orthorhombic TiV₂SnO (No. 63) by optPBE-vdW (remark: doubtful: it includes the strain energy of another functional's geometry) -> ΔHf -0.9 eV/atom
rhombohedral Y₈As₃Te₄S (No. 166) by DFT (PBEsol) -> ΔHf -1.6 eV/atom
Ba5O4 (I4/m) by DFT (r2SCAN) -> ΔHf -2.4 eV/atom
monoclinic NbSn₃S₈ (No. 10) by r2SCAN+D3(BJ) -> ΔHf -0.7 eV/atom
SbAs3Ag4Se8 (R-3m) by DFT (PBEsol) -> ΔHf -0.1 eV/atom
monoclinic Ti₃SiGe₅ (No. 5) by vdW-DF-cx (remark: doubtful: it includes the strain energy of another functional's geometry) -> ΔHf -0.5 eV/atom
hexagonal Mg₃Y₃Au₂Ga (No. 189) by DFT (r2SCAN) -> ΔHf -0.7 eV/atom
cubic ScZrRuFe (No. 216) by DFT (PBEsol) -> ΔHf -0.4 eV/atom
cubic Hf₂Rh (No. 227) by DFT (LDA) (remark: doubtful: it includes the strain energy of another functional's geometry) -> ΔHf -0.6 eV/atom [measured: formation enthalpy = -201 kJ/mol, or -0.693 eV per atom (give or take 0.016)]
orthorhombic Cs₂GeF₂Br₃Cl (No. 42) by PET-MAD-S 1.6 (machine-learned potential) -> ΔHf -1.9 eV/atom
triclinic TaNb₃Sn₂O₁₂ (No. 1) by DFT (PBEsol) -> ΔHf -2.5 eV/atom
tetragonal Ba₃CaMg₂ (No. 123) by hybrid DFT (HSE06) (remark: doubtful: it includes the strain energy of another functional's geometry) -> ΔHf 0.0 eV/atom
tetragonal VNi₆Si (No. 123) by DFT (r2SCAN) -> ΔHf -0.3 eV/atom
Ba3SrS2H4 (Cm) by r2SCAN-L -> ΔHf -1.3 eV/atom
orthorhombic Cd₄S₃Se (No. 31) by r2SCAN+SOC (remark: doubtful: it includes the strain energy of another functional's geometry) -> ΔHf -0.8 eV/atom
monoclinic KAlSe₂ (No. 15) by DFT (PBEsol) -> ΔHf -1.1 eV/atom
NaAg2InCl6 (R3) by DFT (PBEsol) -> ΔHf -1.0 eV/atom
ZrInSn2 (P4/mmm) by DFT (r2SCAN) -> ΔHf -0.2 eV/atom
rhombohedral CsRb₂Au₃Sb₂ (No. 166) by DFT (PBEsol) -> ΔHf -0.4 eV/atom
HfCo2B2 (I4/mmm) by mBEEF (remark: doubtful: it includes the strain energy of another functional's geometry) -> ΔHf -0.6 eV/atom
Au5Cu4Ga2 (C2/m) by optB88-vdW (remark: doubtful: it includes the strain energy of another functional's geometry) -> ΔHf 0.0 eV/atom
monoclinic Sc₄SbTe₂S₂ (No. 12) by hybrid DFT (HSE06) -> ΔHf -1.6 eV/atom
tetragonal Ti₂Mo₂Ru (No. 139) by WC (remark: doubtful: it includes the strain energy of another functional's geometry) -> ΔHf -0.4 eV/atom
YLuInSc3Pd6 (Imm2) by PET-MAD-S 1.6 (machine-learned potential) -> ΔHf -0.9 eV/atom
orthorhombic CaSn₂O₃ (No. 62), nanosheet, number of layers: 1 by rVV10 -> ΔHf -1.9 eV/atom
tetragonal Y₅InSe₄ (No. 87) by BLYP (remark: doubtful: it includes the strain energy of another functional's geometry) -> ΔHf -1.5 eV/atom
rhombohedral Sn₂La₃BiPb₂O₁₂ (No. 146) by DFT (PBEsol) -> ΔHf -2.2 eV/atom
monoclinic SrGeV₂O₈ (No. 12) by hybrid DFT (HSE06) -> ΔHf -2.5 eV/atom
monoclinic MgTl₂SiTeSe₃ (No. 8) by DFT (PBEsol) -> ΔHf -0.6 eV/atom
Ca2Sn2Se3S (I4/mmm) by MS2 (remark: doubtful: it includes the strain energy of another functional's geometry) -> ΔHf -1.3 eV/atom
CsRbHg2 (P-1) by DFT (r2SCAN) -> ΔHf -0.3 eV/atom
orthorhombic KRbAg₂O₄ (No. 38) by MACE-MPA-0 (machine-learned potential) -> ΔHf -0.8 eV/atom